First-principles data

tetragonal perovskite BaTiO3 / PET-OMAD-S (machine-learned potential) / mean atomic volume 12.7 Å³/atom [experiment: volume = 12.86 Å³/atom (diffraction)]
potassium tantalum niobium oxide (K2TaNbO6) (P4/mmm, no. 123), -2.4% axial strain in the [001] direction / PET-OMat-S (machine-learned potential) / mean atomic volume 13.0 Å³/atom